crystal & symmetry & case & observed & theory & remark & result \\
\hline
ordered PbZr$_{0.5}$Ti$_{0.5}$O$_3$ & R3m & - & - & AM05 & - & m$_h$* (harmonic average over directions) 0.622 m0 \\
AlB$_2$P$_3$ & Amm2 & - & - & PBE+D3(BJ) & - & volume per atom 17.7 A^3/atom \\
ordered Ba$_{0.5}$Sr$_{0.5}$HfO$_3$ & P4/mmm & (001) plane strained biaxially by +0.75% & - & DFT-PBEsol & - & volume per atom 14.2 A^3/atom \\
ScPb2NbO6 & Amm2 & +2% biaxial strain in the (100) plane & - & PET-OMAD-S (machine-learned potential) & - & E$_{strain}$ 5.145 meV per atom; average in-plane stress (σ$_{xx}$ + σ$_{yy}$)/2 (tensile > 0) 2.793 GPa \\
Y$_2$PCl$_3$ & P4/mmm & (100) plane strained biaxially by +0.75% & - & DFT-PBEsol & - & volume per atom 26.5 A^3/atom \\
ordered SnS$_{1.5}$Se$_{0.5}$ & P3m1 & (0001) plane strained biaxially by -3.6% & - & PBE+D3(BJ) & doubtful: the gap is so narrow that the bands may be inverted & electron band mass 0.32 m0 \\
Mn$_2$SiWO$_7$ & Cm & - & - & SCAN & - & max. atomic spin moment m$_s$ 4.480 μB \\
Ba$_2$MnSn$_2$O$_7$ & P$\bar{4}$2$_1$m & - & - & PBE+U & - & max. atomic spin moment m$_s$ 4.570 μB \\
CoCu$_3$ & Cmmm & - & - & MEAM (force field) & - & bulk modulus B$_0$ 166 GPa \\
Mn$_2$CuCdSb$_2$ & R3m & - & - & PET-OMat-S (machine-learned potential) & - & stiffness matrix element C44 6.58 GPa \\
YHo$_3$N$_4$ & Pm$\bar{3}$m & - & - & DFT-PBEsol & - & net magnetic moment μ 1.50 μB/atom \\
ordered InAs$_{0.75}$Sb$_{0.25}$ & Cm & - & - & SevenNet-l3i5+D3(BJ) (machine-learned potential) & - & volume per atom 29.9 A^3/atom \\
NbMoO5 & Amm2 & -1% uniaxial strain along [001] & - & DFT-PBE & - & volume per atom 13.8 A^3/atom \\
ordered W$_{0.5}$Mo$_{0.5}$Te$_2$ & P$\bar{6}$m2 & under biaxial strain of +3% in the (0001) plane, other dimensions fixed & - & rev-vdW-DF2 & - & m$_h$* (harmonic average over directions) 1.174 m0; E$_{strain}$ 21.04 meV per atom; average in-plane stress (σ$_{xx}$ + σ$_{yy}$)/2 (tensile > 0) 4.217 GPa \\
Ge$_2$SbScSe$_5$ & - & two-dimensional crystal & - & DFT-PBEsol & - & m$_h$* (harmonic average over directions) 0.247 m0 \\
ordered PbSe$_{0.5}$Te$_{0.5}$ & R$\bar{3}$m & - & - & GFN1-xTB (tight binding) & - & lowest q = 0 optical phonon frequency ν$_{opt}$ (minus sign if imaginary) -38.69 1/cm \\
ordered Al$_{0.75}$Ga$_{0.25}$P & P$\bar{4}$3m & - & - & GW (G₀W₀@PBEsol) & - & calculated E$_g$ (direct) 2.166 eV \\
YbReMnSb$_2$ & P3m1 & P = 4 GPa & - & DFT-PBE & 4f moments left out & electronic density of states near the Fermi level (within about 0.2 eV) 0.418 states/eV per atom; spin polarization P close to the Fermi level 48.00 %; max. atomic spin moment m$_s$ 2.394 μB \\
In2GaAlO6 & P-6m2 & - & - & DFT-PBEsol & - & ε$_s$ 11.4 \\
TiSi & Cmmm & (010) plane strained biaxially by -1% & - & optB86b-vdW & - & electronic density of states near the Fermi level (within about 0.2 eV) 0.590 states/eV per atom; average electron speed at the Fermi level 4.195 10⁵ m/s; E$_{strain}$ 1.808 meV per atom; average in-plane stress (σ$_{xx}$ + σ$_{yy}$)/2 (tensile > 0) -1.875 GPa \\
Hf$_2$TiTaO$_8$ & P2/m & - & - & SevenNet-l3i5 (machine-learned potential) & - & volume per atom 12.1 A^3/atom \\
Ni$_2$Co$_3$AgAl$_6$ & P$\bar{3}$m1 & - & - & PET-OMat-S (machine-learned potential) & - & polycrystalline shear modulus in the Voigt-Reuss-Hill approximation 55.74 GPa; Hill Young's modulus E$_H$ 148.3 GPa; stiffness matrix element C11 260.4 GPa; stiffness matrix element C12 102.9 GPa; stiffness matrix element C13 85.76 GPa; stiffness matrix element C33 245.9 GPa \\
Ta$_3$SnS$_6$ & P6$_3$/mcm & (11$\bar{2}$0) plane strained biaxially by +1% & - & DFT-PBEsol & - & (11$\bar{2}$0) out-of-plane strain -0.397 % \\
InSn & P3m1 & - & InSn (phase not stated): band gap 0 eV (a metal, no gap) & DFT-PBEsol & - & calculated band gap E$_g$ 0.00 eV \\
Lu$_2$Si$_2$O$_7$ & P2$_1$/m & - & Lu2Si2O7 (C2/m): volume 12.51 Å³/atom (293 K, diffraction) & DFT-PBEsol & - & volume per atom 12.2 A^3/atom \\
WS$_2$ & P6$_3$/mmc & (0001) plane strained biaxially by -1.2% & WS2 (P63/mmc): size of the birefringence 1.31 (roughly, optically negative, for light of 1,550 nm, by spectroscopic ellipsometry, on exfoliated multilayer flakes); unstrained WS2 (3R, R3m): electronic permittivity 6.8 (along c, from reflectance at 0.83 um, at liquid-nitrogen temperature); unstrained WS2 (P63/mmc): refractive index 3.75 (at 1550 nm, in the basal plane, spectroscopic ellipsometry) & PBE+D3(BJ) & - & lowest q = 0 optical phonon frequency ν$_{opt}$ (minus sign if imaginary) 30.67 1/cm; ε$_∞$ (isotropic average) 11.53; directionally averaged long-wavelength refractive index 3.396; linear birefringence (e-ray index minus o-ray index) -1.119 \\
CuSnO$_3$ & R32 & - & - & DFT (r2SCAN) & - & net magnetic moment μ 0.20 μB/atom \\
In$_4$N$_2$PAs & Pm & - & - & DFT-PBEsol & - & heat of formation 0.09 eV/atom \\
Ti4CN3 & Pm-3m & - & - & RPBE & - & calculated band gap E$_g$ 0.00 eV \\
ordered W$_{0.5}$Mo$_{0.5}$S$_{1.5}$Se$_{0.5}$ & P3m1 & (0001) plane strained biaxially by +1% & - & rev-vdW-DF2 & - & calculated band gap E$_g$ 0.56 eV \\
ZnGeO$_2$ & P4mm & - & - & rev-vdW-DF2 & without LO-TO splitting & highest Γ-point phonon frequency 561 1/cm \\
C15 ZrZn2 & Fd-3m & -2% uniaxial strain along [001] & - & optB88-vdW & - & electronic density of states near the Fermi level (within about 0.2 eV) 1.227 states/eV per atom; E$_{strain}$ 3.511 meV per atom; σ (uniaxial, tension positive) -3.496 GPa \\